| Compound | Space group | observed | Theory | Result |
|---|---|---|---|---|
| Ru$_{4}$Ti$_{3}$Si | P4/mmm, no. 123 | - | DFT-r2SCAN | r2SCAN electron-phonon resistivity at 300 K in the lowest-resistivity direction 12.53 μΩ·cm; resistivity ratio of the least conductive to the most conductive direction at the r2SCAN level 1.35; phonon-limited resistivity at 77 K from the Ziman formula (r2SCAN) 1.05 μΩ·cm; phonon-limited (1/ρ)(dρ/dT) at T = 300 K from r2SCAN 0.411 % per K; Drude momentum relaxation time at T = 300 K calculated with r²SCAN 68.9 fs; plasma energy ħω_p (r2SCAN) 2.28 eV |
| Zr$_{3}$YN$_{4}$ | Pm$\bar{3}$m, no. 221 | - | DFT-r2SCAN | r2SCAN electron-phonon resistivity at 300 K in the lowest-resistivity direction 16.88 μΩ·cm |
| InPdCa | Pnma, no. 62 | - | DFT-r2SCAN | r2SCAN electron-phonon resistivity at 300 K in the lowest-resistivity direction 13.03 μΩ·cm; resistivity ratio of the least conductive to the most conductive direction at the r2SCAN level 1.88; phonon-limited resistivity at 77 K from the Ziman formula (r2SCAN) 3.69 μΩ·cm; phonon-limited (1/ρ)(dρ/dT) at T = 300 K from r2SCAN 0.347 % per K; Drude momentum relaxation time at T = 300 K calculated with r²SCAN 13.8 fs; plasma energy ħω_p (r2SCAN) 4.37 eV |
| In$_{3}$Te$_{2}$ | R$\bar{3}$m, no. 166 | - | DFT-r2SCAN | r2SCAN electron-phonon resistivity at 300 K in the lowest-resistivity direction 26.96 μΩ·cm; resistivity ratio of the least conductive to the most conductive direction at the r2SCAN level 1.80; phonon-limited resistivity at 77 K from the Ziman formula (r2SCAN) 6.99 μΩ·cm; phonon-limited (1/ρ)(dρ/dT) at T = 300 K from r2SCAN 0.341 % per K; Drude momentum relaxation time at T = 300 K calculated with r²SCAN 8.0 fs; plasma energy ħω_p (r2SCAN) 4.38 eV |
| Ti2Ge | I4/mcm | - | DFT-r2SCAN | r2SCAN electron-phonon resistivity at 300 K in the lowest-resistivity direction 17.25 μΩ·cm; resistivity ratio of the least conductive to the most conductive direction at the r2SCAN level 2.31; phonon-limited resistivity at 77 K from the Ziman formula (r2SCAN) 3.16 μΩ·cm; phonon-limited (1/ρ)(dρ/dT) at T = 300 K from r2SCAN 0.382 % per K; Drude momentum relaxation time at T = 300 K calculated with r²SCAN 15.2 fs; plasma energy ħω_p (r2SCAN) 3.41 eV |
| Pd$_{3}$Pr$_{2}$Ge$_{5}$ | Ibam, no. 72 | - | DFT-r2SCAN | r2SCAN electron-phonon resistivity at 300 K in the lowest-resistivity direction 37.58 μΩ·cm |
| RuTcZr$_{2}$ | Fm$\bar{3}$m, no. 225 | - | DFT-r2SCAN | r2SCAN electron-phonon resistivity at 300 K in the lowest-resistivity direction 4.34 μΩ·cm; resistivity ratio of the least conductive to the most conductive direction at the r2SCAN level 1.00; phonon-limited resistivity at 77 K from the Ziman formula (r2SCAN) 0.60 μΩ·cm; phonon-limited (1/ρ)(dρ/dT) at T = 300 K from r2SCAN 0.367 % per K; Drude momentum relaxation time at T = 300 K calculated with r²SCAN 28.1 fs; plasma energy ħω_p (r2SCAN) 6.33 eV |
| cubic Laves phase Cu$_{2}$Mg | - | - | DFT-r2SCAN | r2SCAN electron-phonon resistivity at 300 K in the lowest-resistivity direction 4.67 μΩ·cm |
| ScNi4In | F-43m | - | DFT-r2SCAN | r2SCAN electron-phonon resistivity at 300 K in the lowest-resistivity direction 23.46 μΩ·cm |
| Hf$_{4}$MgN$_{5}$ | I4/m, no. 87 | - | DFT-r2SCAN | r2SCAN electron-phonon resistivity at 300 K in the lowest-resistivity direction 11.92 μΩ·cm; resistivity ratio of the least conductive to the most conductive direction at the r2SCAN level 1.88; phonon-limited resistivity at 77 K from the Ziman formula (r2SCAN) 2.00 μΩ·cm; phonon-limited (1/ρ)(dρ/dT) at T = 300 K from r2SCAN 0.429 % per K; Drude momentum relaxation time at T = 300 K calculated with r²SCAN 7.3 fs; plasma energy ħω_p (r2SCAN) 6.23 eV |
| ZnCu$_{2}$Ni | P4/mmm, no. 123 | - | DFT-r2SCAN | r2SCAN electron-phonon resistivity at 300 K in the lowest-resistivity direction 3.28 μΩ·cm; resistivity ratio of the least conductive to the most conductive direction at the r2SCAN level 2.22; phonon-limited resistivity at 77 K from the Ziman formula (r2SCAN) 0.59 μΩ·cm; phonon-limited (1/ρ)(dρ/dT) at T = 300 K from r2SCAN 0.365 % per K; Drude momentum relaxation time at T = 300 K calculated with r²SCAN 34.3 fs; plasma energy ħω_p (r2SCAN) 5.96 eV |
| TaMoN | P4/nmm | - | DFT-r2SCAN | r2SCAN electron-phonon resistivity at 300 K in the lowest-resistivity direction 8.80 μΩ·cm |
| Al$_{5}$Ag$_{3}$Ba | Cmcm, no. 63 | - | DFT-r2SCAN | r2SCAN electron-phonon resistivity at 300 K in the lowest-resistivity direction 21.01 μΩ·cm |
| Zr$_{6}$C$_{5}$ | C2/m, no. 12 | - | DFT-r2SCAN | r2SCAN electron-phonon resistivity at 300 K in the lowest-resistivity direction 17.59 μΩ·cm; density × phonon-limited electrical resistivity at 300 K 130.9 μΩ cm g/cm³ |
| Ga$_{9}$Pt$_{2}$Lu$_{3}$ | Imm2, no. 44 | - | DFT-r2SCAN | r2SCAN electron-phonon resistivity at 300 K in the lowest-resistivity direction 29.40 μΩ·cm; resistivity ratio of the least conductive to the most conductive direction at the r2SCAN level 2.67; phonon-limited resistivity at 77 K from the Ziman formula (r2SCAN) 10.18 μΩ·cm; phonon-limited (1/ρ)(dρ/dT) at T = 300 K from r2SCAN 0.346 % per K; Drude relaxation time at 300 K 7.25 fs; plasma energy ħω_p (r2SCAN) 3.67 eV |
| Hf$_{5}$ScN$_{6}$ | C2/m, no. 12 | - | DFT-r2SCAN | r2SCAN electron-phonon resistivity at 300 K in the lowest-resistivity direction 14.58 μΩ·cm |
| Al$_{3}$Au$_{2}$La | P6/mmm, no. 191 | - | DFT-r2SCAN | r2SCAN electron-phonon resistivity at 300 K in the lowest-resistivity direction 10.61 μΩ·cm; resistivity ratio of the least conductive to the most conductive direction at the r2SCAN level 1.11; phonon-limited resistivity at 77 K from the Ziman formula (r2SCAN) 1.98 μΩ·cm; phonon-limited (1/ρ)(dρ/dT) at T = 300 K from r2SCAN 0.361 % per K; Drude momentum relaxation time at T = 300 K calculated with r²SCAN 14.1 fs; plasma energy ħω_p (r2SCAN) 5.51 eV |
| Cd$_{2}$Th$_{3}$C | Cmmm, no. 65 | - | DFT-r2SCAN | r2SCAN electron-phonon resistivity at 300 K in the lowest-resistivity direction 39.02 μΩ·cm |
| Y3Rh2Au3 | P-62m | - | DFT-r2SCAN | r2SCAN electron-phonon resistivity at 300 K in the lowest-resistivity direction 23.23 μΩ·cm |
| Zr4CuO2 | Cmcm | - | DFT-r2SCAN | r2SCAN electron-phonon resistivity at 300 K in the lowest-resistivity direction 40.51 μΩ·cm |
| Al$_{3}$Ni$_{2}$Sc$_{5}$ | Cmcm, no. 63 | - | DFT-r2SCAN | r2SCAN electron-phonon resistivity at 300 K in the lowest-resistivity direction 71.80 μΩ·cm |
| Nb$_{5}$Sb$_{4}$ | I4/m, no. 87 | - | DFT-r2SCAN | r2SCAN electron-phonon resistivity at 300 K in the lowest-resistivity direction 42.05 μΩ·cm; resistivity ratio of the least conductive to the most conductive direction at the r2SCAN level 1.47; phonon-limited resistivity at 77 K from the Ziman formula (r2SCAN) 8.21 μΩ·cm; phonon-limited (1/ρ)(dρ/dT) at T = 300 K from r2SCAN 0.363 % per K; Drude momentum relaxation time at T = 300 K calculated with r²SCAN 12.0 fs; plasma energy ħω_p (r2SCAN) 2.76 eV |
| rock-salt zirconium nitride | - | ZrN (Fm-3m): plasma energy 7.35 eV (film, 295 K, Drude-Lorentz fit to published optical spectra) | DFT-r2SCAN | r2SCAN electron-phonon resistivity at 300 K in the lowest-resistivity direction 14.45 μΩ·cm; resistivity ratio of the least conductive to the most conductive direction at the r2SCAN level 1.00; phonon-limited resistivity at 77 K from the Ziman formula (r2SCAN) 1.39 μΩ·cm; phonon-limited (1/ρ)(dρ/dT) at T = 300 K from r2SCAN 0.421 % per K; Drude momentum relaxation time at T = 300 K calculated with r²SCAN 4.3 fs; plasma energy ħω_p (r2SCAN) 8.90 eV |
| TiScB$_{4}$ | P6/mmm, no. 191 | - | DFT-r2SCAN | r2SCAN electron-phonon resistivity at 300 K in the lowest-resistivity direction 6.76 μΩ·cm |